Benchmark for CaWO4 (I41/a)

Bulk modulus
- calculated, PET-OMat, Reuss's bound at 300 K, on a structure that the potential relaxed and DFT didn't: 64.8 GPa
- calculated, DFT-PBEsol: 81.54 GPa
- calculated, r²SCAN+U: 85 GPa
- calculated, PBE0: 77.6 GPa
- calculated, BEEF-vdW: 67.5 GPa
- calculated, SCAN: 92.7 GPa
- calculated, vdW-DF2: 75.9 GPa
- calculated, DFT-PBE: 72.2 GPa
- calculated, BLYP: 68.6 GPa
- calculated, optB86b-vdW: 82.3 GPa
- calculated, DFT-HSE06: 77.2 GPa
- calculated, revTPSS: 77.7 GPa
- calculated, LAK: 89.4 GPa
- calculated, DFT-r2SCAN: 84.74 GPa
- expt.: 77.28 GPa (tetragonal, 295 K, adiabatic, Hill average of single-crystal elastic constants)
- expt.: 78 GPa

Lattice thermal conductivity at 300 K
- calculated, Boltzmann equation in PET-MAD, on a structure that the potential relaxed and DFT didn't, by the Boltzmann equation in a learned potential: 2.74 W/(m K)
- calculated, Boltzmann equation in the hybrid HSE06, by the Boltzmann equation in HSE06: 2.37 W/(m K)
- calculated, PET-OMAD-S (machine-learned potential): 2.088 W/(m K)
- calculated, DFT-PBEsol: 2.252 W/(m K)
- calculated, Boltzmann equation in r²SCAN: 2.83 W/(m K)
- calculated, DFT-r2SCAN: 2.877 W/(m K)
- calculated, Boltzmann equation in the hybrid HSE06: 2.37 W/(m K)
- calculated, Slack's formula on r²SCAN's elastic constants: 3 W/(m K)
- calculated, Boltzmann equation in r²SCAN+U: 2.77 W/(m K)
- expt.: 4.6 W/(m K) (thermal conductivity, single crystal)

Lattice constant c
- calculated, rVV10: 11.41 Å
- calculated, r²SCAN+rVV10: 11.26 Å
- calculated, DFT (LDA): 11.01 Å
- calculated, AM05: 11.33 Å
- calculated, vdW-DF3-opt2: 11.31 Å
- calculated, HSEsol: 11.2 Å
- calculated, DFT-PBEsol: 11.25 Å
- calculated, PBE0: 11.4 Å
- calculated, optB88-vdW: 11.38 Å
- calculated, DFT-r2SCAN: 11.36 Å
- calculated, r²SCANh: 11.32 Å
- calculated, DFT-PBE: 11.52 Å
- calculated, RPBE: 11.78 Å
- calculated, DFT-HSE06: 11.4 Å
- expt.: 11.374 Å (scheelite, 298 K, recovered after high-pressure laser heating, powder XRD)

Highest zone-center phonon (calculated without LO-TO splitting)
- calculated, DFT-PBE: 889.4 cm⁻¹
- calculated, PET-OMAD, harmonic, on a structure that the potential relaxed and DFT didn't: 898 cm⁻¹
- calculated, rVV10: 879 cm⁻¹
- calculated, DFT-HSE06: 948.6 cm⁻¹
- calculated, DFT-PBEsol: 906 cm⁻¹
- calculated, PET-OMat-S (machine-learned potential): 853.9 cm⁻¹
- calculated, PBEsol, harmonic, on the crystal relaxed again in that: 906 cm⁻¹
- calculated, PET-OMAD-S (machine-learned potential): 897.2 cm⁻¹
- calculated, PET-MAD, harmonic, on a structure that the potential relaxed and DFT didn't: 935 cm⁻¹
- calculated, PET-OMAD-S+D3(BJ) (machine-learned potential): 904.2 cm⁻¹
- calculated, PBE0: 949 cm⁻¹
- calculated, DFT (LDA): 917 cm⁻¹
- calculated, DFT-r2SCAN: 925.3 cm⁻¹
- calculated, optB88-vdW: 896 cm⁻¹
- expt.: 912 cm⁻¹ (scheelite, single crystal, Raman, Ag mode)

C66
- calculated, DFT-PBEsol: 34.5 GPa
- calculated, DFT-PBE: 34.2 GPa
- calculated, B3LYP: 37.5 GPa
- calculated, BEEF-vdW: 35.2 GPa
- calculated, r²SCAN0: 44.4 GPa
- calculated, BLYP: 32.4 GPa
- calculated, DFT-HSE06: 38.6 GPa
- calculated, vdW-DF3-opt2: 38.6 GPa
- calculated, PBE0: 39 GPa
- calculated, optB86b-vdW: 38.7 GPa
- calculated, DFT-r2SCAN: 42 GPa
- calculated, PBE+D3: 38.1 GPa
- calculated, rVV10: 40.8 GPa
- calculated, r²SCANh: 43.4 GPa
- expt.: 38.7 GPa (tetragonal, single crystal, 298 K)
- expt.: 45.07 GPa (300 K, ultrasound velocities)
- expt.: 45.1 GPa (at 300 K)
- expt.: 47.7 GPa (4.2 K, ultrasound velocities)